{"formula": "Mg₂SSe", "sg": "P4/mmm", "xc": "GW (G0W0 from PBE)", "calculated smallest direct gap [eV]": 3.596}
{"formula": "LiNa₂S₃", "sg": "Amm2", "xc": "HSE06@PBE", "calculated smallest direct gap [eV]": 2.717}
{"formula": "GeO₆SiTi", "sg": "P2", "case": "uniaxial ε_[010] = -3%, ε⊥ = 0", "xc": "HSE06", "calculated smallest direct gap [eV]": 6.270}
{"formula": "cubic AlKO₂", "xc": "HSE06", "calculated smallest direct gap [eV]": 4.546}
{"formula": "IInLiP", "sg": "R3m", "case": "1 GPa", "xc": "PBE+D3(BJ)", "calculated smallest direct gap [eV]": 1.003}
{"formula": "Br₂Cl₃Cs₅", "sg": "Cmmm", "case": "-1% [010] uniaxial strain", "xc": "PBE0@PBE", "calculated smallest direct gap [eV]": 6.877}
{"formula": "cinnabar-type HgSe", "sg": "P3₂21", "xc": "HSE06@PBE", "calculated smallest direct gap [eV]": 1.227, "lab value": "HgSe (F-43m): band gap 0.0 eV (zero-gap material)"}
{"formula": "Sc3AlN4", "sg": "R-3m", "xc": "PBEsol", "remark": "doubtful: the gap is so narrow that the bands may be crossed or inverted", "calculated smallest direct gap [eV]": 1.406}
{"formula": "MoSe₂", "case": "sheet, in-plane strain: +2%, biaxial", "xc": "PBE0@PBE", "calculated smallest direct gap [eV]": 2.645}
{"formula": "AlInN₃Y", "sg": "Imm2", "xc": "r2SCAN", "calculated smallest direct gap [eV]": 1.852}
{"formula": "Al₂InN₈Sc₃Y₂", "sg": "Pmm2", "case": "shear strain of +5.4% between the [100] and [010] directions", "xc": "r2SCAN", "calculated smallest direct gap [eV]": 0.970}
{"formula": "Ba₂O₆ScTa", "sg": "Pmm2", "case": "(010)-plane biaxial strain: -1%", "xc": "LAK", "calculated smallest direct gap [eV]": 1.796, "lab value": "unstrained Ba2O6ScTa (Fm-3m): band gap 4.66 eV (powder, diffuse reflectance)"}